Task: estimate the DFT (PBEsol) result for a (110) thin film of lead hexafluorozirconate (PbZrF6) (about 9 Å thick, with chlorine in place of the outermost fluorine).
Answer: calculated smallest direct gap 4.119 eV

Measurements on bulk Li2CdSiS4 (Pmn21) find a band gap of 3.76 eV.
Task: estimate the HSE06 hybrid DFT result for a (1 0 0)-oriented Li2CdSiS4 surface (space group No. 82) (thickness t = 8.4 Å).
Answer: calculated smallest direct gap 3.706 eV

Task: estimate the HSE12s result for ThCu2P2 (space group No. 164).
Answer: calculated smallest direct gap 1.057 eV

Q: What does BLYP+D3 give for a (1 0 0)-oriented LiCl2 surface (space group No. 2) (thickness t = 17.5 Å)?
A: The calculated smallest direct gap is 2.612 eV.

Q: What does DFT-LDA give for a (0 0 1)-oriented ordered In0.5GaAl0.5O3 surface (space group No. 15) (thickness t = 7.8 Å)?
A: The calculated smallest direct gap is 1.254 eV.

Task: estimate the HSE12 result for a (0 1 0)-oriented Rb2Se5 surface (space group No. 12) (thickness t = 12.7 Å).
Answer: calculated smallest direct gap 1.880 eV

Q: What does HSEsol give for a (11-20)-oriented ordered Cd0.5Hg0.5S0.25Te0.75 surface (space group No. 160) (thickness t = 6.7 Å)?
A: The calculated smallest direct gap is 1.654 eV.

Task: estimate the HISS result for the (010) surface of MgSn5Te6 (space group C2/m) (19.8 Å film).
Answer: calculated smallest direct gap 0.760 eV

Q: What does GW (G0W0@PBEsol) give for a (0 0 1)-oriented surface of calcium hexafluorotitanate (CaTiF6) (space group No. 225) (thickness t = 4.1 Å)?
A: The calculated smallest direct gap is 10.52 eV.

Task: estimate the HSE06 hybrid DFT result for a (11-20)-oriented HfTeH2 surface (space group No. 160) (thickness t = 7.1 Å).
Answer: calculated smallest direct gap 1.782 eV

Task: estimate the N12-SX result for a (0 1 0)-oriented ordered In0.8Ga0.2As0.6Sb0.4 surface (space group No. 8) (thickness t = 8.7 Å).
Answer: calculated smallest direct gap 1.510 eV

Task: estimate the r²SCAN+rVV10 result for YAgSe2 (space group No. 113).
Answer: calculated smallest direct gap 1.327 eV

Q: What does rev-vdW-DF2 give for a sheet of Hf3TiSe8 (space group R-3m) (1 layer) (remark: doubtful: the gap is so narrow that the bands may be crossed or inverted)?
A: The calculated smallest direct gap is 0.114 eV.

Q: What does HSE06 hybrid DFT give for a (0 1 0)-oriented Na2Cu2ZrS4 surface (space group No. 12) (thickness t = 3.7 Å)?
A: The calculated smallest direct gap is 3.256 eV.

Task: estimate the HISS result for the (001) surface of BaMgS2 (space group Pnma) (20.7 Å film).
Answer: calculated smallest direct gap 3.687 eV

Q: What does HISS give for a (100) thin film of PtSnSe (about 9 Å thick, with silicon in place of the outermost tin)?
A: The calculated smallest direct gap is 0.776 eV.